Simulation summary

* NaZnGa3GeTe4 [P213]: r²SCAN+rVV10, with faces that a learned potential relaxed and DFT didn't formation energy of a 5 nm particle, from slabs that a learned potential relaxed and DFT didn't -0.334 eV per atom
* Ba5Ga2(001) surface [#72]: RPBE (remark: relaxed again to an a axis 7% longer than its try's) adsorption energy of N by RPBE -1.15 eV
* MgFe2O3 [#2]: r²SCAN+U volume 10.0 Å³/atom
* MgBeF4 [#230]: hybrid DFT (HSE06) calculated band gap 9.70 eV
* RbSbTe2 [I-4m2]: r²SCAN+rVV10 density 5.07 g/cm³, energy above competing phases 39 meV/atom, cohesive energy 2.73 eV/atom
* KPt3Ga4 [#123]: r²SCAN+rVV10 shear modulus 24 GPa, Young's modulus 66 GPa
* MnNi2Pd3 [#164]: DFT (r2SCAN) largest atomic moment 4.03 μB, magnetisation 0.94 T, size of the spin polarisation at Fermi level 55 %, lead of parallel spins over the best other order 6.5 meV per magnetic atom
* Y4HfN5 [#87]: DFT (r2SCAN) net magnetic moment 0.00 μB/atom
* K4Ti7O14 [#4]: DFT (r2SCAN) bulk modulus 89 GPa
* TaFeSi2(021) surface [#55]: DFT (r2SCAN) surface energy 2.05 J/m2
* Ni5Ga2C [#35]: DFT (r2SCAN) density 8.51 g/cm³, energy above competing phases 106 meV/atom, cohesive energy 4.73 eV/atom, states at Fermi level 0.55 per eV per atom
* Rb2KMg2F7 [#139]: r²SCAN+rVV10 density 3.76 g/cm³, energy above competing phases 1 meV/atom, cohesive energy 4.54 eV/atom
* YCo4Ga [#65]: DFT (r2SCAN) net magnetic moment 0.00 μB/atom; vs experiment: YCo4Ga (alloy, P6/mmm): saturation moment per atom = 0.7167 μB (4 K, magnetisation to 9 T)
* PbCdBr4 [#13]: r²SCAN+rVV10 bulk modulus 18 GPa
* FePO4 (ferric phosphate) [#2]: r²SCAN+U+rVV10 density 3.40 g/cm³, energy above competing phases 14 meV/atom; vs experiment: FePO4 (phase not stated): density = 3.04 g/cm³
* Ba2BiTaO6 [#148]: hybrid DFT (HSE06) volume 15.7 Å³/atom
* BaTeSe [Cc]: r²SCAN+rVV10 net magnetic moment 0.00 μB/atom
* TmPt9Bi2(0001) surface [#164]: the study of adsorption in HSE06+D4 (starting from r²SCAN's structures) adsorption energy of H by HSE06+D4 -0.74 eV, adsorption energy of S by HSE06+D4 -1.71 eV, adsorption energy of H less that of S by HSE06+D4 0.97 eV
* AgI (silver(I) iodide) [#164], (10-13) facet: r²SCAN+rVV10 surface energy 0.19 J/m2
* BaMn4FeGe2Sb [#129]: DFT (r2SCAN) (remark: the magnetic order is undecided) net magnetic moment 0.99 μB/atom
* LiLaO(O2) [#14]: derived from HSE06, and from the study of self-trapping (r²SCAN, with the carrier's self-interaction removed) calculated band gap less the depth of the self-trapped hole's level 2.48 eV
* CoNi2Si6 [#164]: DFT (r2SCAN) shear modulus 90 GPa, Young's modulus 232 GPa
* ZrRh2Pd2 [#65]: DFT (r2SCAN) density 11.02 g/cm³, energy above competing phases 6 meV/atom, cohesive energy 5.59 eV/atom, states at Fermi level 0.74 per eV per atom
* Mg6Cd2Ti4O7 [#164]: DFT (r2SCAN) bulk modulus 141 GPa
* W7Mo4Tc2Pb [#129]: r²SCAN+rVV10 net magnetic moment 0.00 μB/atom
* BeWO4 [F-43m]: DFT (r2SCAN) formation energy -2.49 eV/atom
* LiZnBe3AsTe3 [P3m1]: DFT (r2SCAN) formation energy -0.46 eV/atom
* Zr2Si2SbTe [#99]: DFT (r2SCAN) density 6.53 g/cm³, energy above competing phases 47 meV/atom, cohesive energy 4.98 eV/atom, states at Fermi level 0.27 per eV per atom
* FeTi16V7O40 [P-1]: r²SCAN+U formation energy -3.02 eV/atom
* BaLa3Ru7IrB8 [#2]: DFT (r2SCAN) density 8.33 g/cm³, energy above competing phases 23 meV/atom, cohesive energy 6.28 eV/atom, states at Fermi level 0.38 per eV per atom
* Cu3SnS4 [I-42m], (112) surface: DFT (r2SCAN) adsorption energy of whole H2O in r2SCAN -0.24 eV
* Hf2SnO5 [#14]: hybrid DFT (HSE06) calculated band gap 3.33 eV